CaZnSbH (space group R3m) / r2SCAN / volume per atom: 21.3 A^3/atom
plattnerite (O2Pb) / PBEsol / volume per atom: 14.1 A^3/atom [experiment: volume = 13.87 Å³/atom (diffraction)]
Hf2Ti2C3N (space group R-3m) / r2SCAN / volume per atom: 11.2 A^3/atom
In2Ga6AsPBi6 (space group Imm2) / r2SCAN / volume per atom: 30.6 A^3/atom
ordered W0.25Mo0.75C (space group Pmn2_1, orthorhombic) / PET-OMAD-S (machine-learned potential) / volume per atom: 10.2 A^3/atom
Ag4BiO4S4Sb3 (space group I4mm, tetragonal) / HSE06+D3 / volume per atom: 16.7 A^3/atom
ordered AuBr0.5I0.5 (space group P4_2cm, tetragonal) / r²SCAN+D3(BJ) / volume per atom: 29.9 A^3/atom
ordered Al1.5InGa0.5NAs2 (space group Cm, monoclinic) / PET-OMAD-S (machine-learned potential) / volume per atom: 19.7 A^3/atom
Cd2Hg2ZnSe2S3 (space group Cm) / PBEsol / volume per atom: 25.1 A^3/atom
Ag4Al (space group I4/m, tetragonal) / r2SCAN / volume per atom: 16.8 A^3/atom
ordered Sc0.25Ga0.25In0.5N (space group Pm, monoclinic) / optB88-vdW / volume per atom: 14.7 A^3/atom
Bi2SbSc6Se3 (space group C2/m, monoclinic) / HSE06 / volume per atom: 23.1 A^3/atom
In2GaPBi2 (space group F222) / rev-vdW-DF2 / volume per atom: 33.0 A^3/atom
CdCuMgSi2Ti2Zn2 (space group Amm2, orthorhombic) / r2SCAN / volume per atom: 15.6 A^3/atom
O2ScTl (space group Ima2, orthorhombic) / PBEsol / volume per atom: 17.6 A^3/atom
Cs3FH2 (space group I4/mmm, tetragonal) / LDA / volume per atom: 26.6 A^3/atom
C3HfMoTa2 (space group Cm, monoclinic) / r2SCAN / volume per atom: 12.4 A^3/atom
Br5RbSn2 (space group I4/mcm, tetragonal) / SevenNet-0+D3(BJ) (machine-learned potential) / volume per atom: 32.2 A^3/atom
Ni5Al3 (space group Pbam) / r2SCAN / volume per atom: 11.3 A^3/atom
GaInNSb (space group Pmn2_1, orthorhombic) / r2SCAN / volume per atom: 21.2 A^3/atom
Cr12PdRh3 (space group Fm-3, cubic) / PET-OMat-S (machine-learned potential) / volume per atom: 12.4 A^3/atom
karelianite (O3V2) / PBEsol (remark: doubtful) / volume per atom: 9.3 A^3/atom [experiment: volume = 9.86 Å³/atom (diffraction)]
CaCu4Ni2 (space group I4/mmm, tetragonal) / r²SCAN+rVV10 / volume per atom: 13.1 A^3/atom
Au4Li2Pd (space group Immm, orthorhombic) / HSE06 / volume per atom: 16.1 A^3/atom